CeGa2 (P6/mmm), (11-20) surface, 4.2 Å film
functional: DFT (PBEsol)
average nearest-neighbor distance: 2.728 angstrom
extent of the slab's atomic coordinates along the surface normal: 2.318 angstrom
minimum interatomic distance: 2.524 angstrom

Mg2Cd2Zn2Se5S (C2)
functional: PET-OMat-S (machine-learned potential)
bulk modulus: 49 GPa

RbAg3Se2 (P-3m1), neutral Ag_i defect, supercell of 36 atoms
functional: r2SCAN meta-GGA
theoretical largest eigenvalue gap in the neighborhood of the Fermi level: 1.412 eV
theoretical energy gap between occupied and unoccupied states: 0.000 eV

V4Au2CN (P-3m1)
functional: PBEsol+DMFT
theoretical E_g: 0.00 eV

La2Pt3GaSi4 (C222), Sr_La defect, 1 of 6 replaced
functional: PET-OMAD-S (machine-learned potential)
energy of substitution: 0.99 eV

Mg3ZnAl3Ge2 (P31m), neutral Zn_Al defect, supercell of 27 atoms
functional: HISS
DOS within ~0.4 eV of E_F: 0.213 states/eV per atom

Bi2TiO5 (Cmc21), P_O defect (1-fold site), 1 of 20 replaced
functional: HSE06 hybrid DFT
lattice parameter along the a axis: 16.46 angstrom
b: 5.729 angstrom
length of lattice vector c: 5.671 angstrom
mean dopant–nearest-neighbour distance: 2.379 angstrom
ΔV_atom/V_atom: 4.126 %

HfCo6Ga5 (Cmmm)
functional: HISS
total magnetic moment per atom: 0.52 μB per atom

MgCu4In (F-43m), Au_Cu defect, 1 of 16 replaced
functional: MACE-MPA-0 (machine-learned potential)
energy of substitution: -0.28 eV

Mo2P3 (C2/m)
functional: HISS
volume: 15.1 Å³ per atom

LaZn3N3 (P63/mmc), Ga_Zn defect (4-fold site), 1 of 18 replaced
functional: WC
remark: doubtful
net μ_spin per cell: 0.236 Bohr magnetons
highest spin moment of any atom: 0.039 Bohr magnetons

BaPt2P (Fddd)
functional: r2SCAN meta-GGA
volume: 26.2 Å³ per atom

Ni3S4 (trinickel tetrasulfide) (I41/amd)
functional: r2SCAN meta-GGA
lattice parameter along the a axis: 6.638 angstrom
length of lattice vector c: 9.385 angstrom

YScAsTe (R3m)
functional: SevenNet-0 (machine-learned potential)
bulk modulus: 63 GPa

Sc3PtGa2Al3 (P-62m), (10-10) surface plane, 11.5 Å thick film
functional: HSE06 hybrid DFT
theoretical E_g: 0.00 eV

Ta4ZnC2P (P-6m2), In_Zn defect, 1 of 4 replaced
functional: mBEEF
DOS within ~0.4 eV of E_F: 0.323 states/eV per atom

TiSi6C7 (Imm2), B substituting for C (site 2 of 4), 14.3% B
functional: mBEEF
theoretical energy gap between occupied and unoccupied states: 0.000 eV

alpha-Sr2VO4 (I4/mmm)
functional: r2SCAN meta-GGA
E_form: -3.05 eV atom⁻¹

NbSn (Cmcm), (001) surface plane, 17.7 Å thick film
functional: DFT (PBEsol)
electron work function: 3.92 eV

ordered Cs0.4Li0.6At (C2/m)
functional: HSE06 hybrid DFT
theoretical E_g: 3.71 eV

CuAlSTe (Cc), Cl_Te defect, 1 of 8 replaced
functional: HSE06 hybrid DFT
theoretical largest eigenvalue gap in the neighborhood of the Fermi level: 1.863 eV
theoretical energy gap between occupied and unoccupied states: 0.000 eV

TiWNi2Si2 (P21/m), (100) surface, 12.1 Å film
functional: optB86b-vdW
electron work function: 3.25 eV

SrCa2Cu2 (P4/mbm), Hf_Sr defect, 1 of 6 replaced
functional: DFT (PBEsol)
DOS within ~0.4 eV of E_F: 0.718 states/eV per atom

TiPdGe (P-62m)
functional: mBEEF
DOS within ~0.4 eV of E_F: 0.570 states/eV per atom

rhombohedral indium monoselenide, 2D sheet, 1 monolayer
functional: rVV10
EA: 4.77 eV
expt.: InSe (layered, R3m): electron affinity = 4.45 eV (few layers)

Li4OBr2 (I4/mmm), (100) surface plane, 9.7 Å thick film
functional: HSE06 hybrid DFT
theoretical E_g: 5.02 eV

Zr2TiNi (P4mm), (110) surface plane, 4.4 Å thick film
functional: vdW-DF3-opt2
DOS within ~0.2 eV of E_F: 1.299 states/eV per atom

TiMoSe4 (Cm)
functional: HSE12s
DOS within ~0.4 eV of E_F: 0.388 states/eV per atom

CoPd5 (Cmmm), (100) surface plane, 7.6 Å thick film
functional: HSE03
DOS within ~0.2 eV of E_F: 0.467 states/eV per atom
highest spin moment of any atom: 2.628 Bohr magnetons

ordered Nb2W2.5Mo0.5 (P4/mmm)
functional: WC
DOS within ~0.4 eV of E_F: 0.582 states/eV per atom

SrFe2ZrO6 (Pmn21), (010) surface plane, 11.0 Å thick film
functional: DFT (PBEsol)
remark: not the ground state
DOS within ~0.2 eV of E_F: 0.474 states/eV per atom
spin polarisation near the Fermi level: -74.97 %
highest spin moment of any atom: 3.265 Bohr magnetons

Co2P2O7 (cobalt(II) pyrophosphate) (P21/c), (010) surface plane, 9.7 Å thick film
functional: HISS
remark: not the ground state
theoretical E_g: 5.98 eV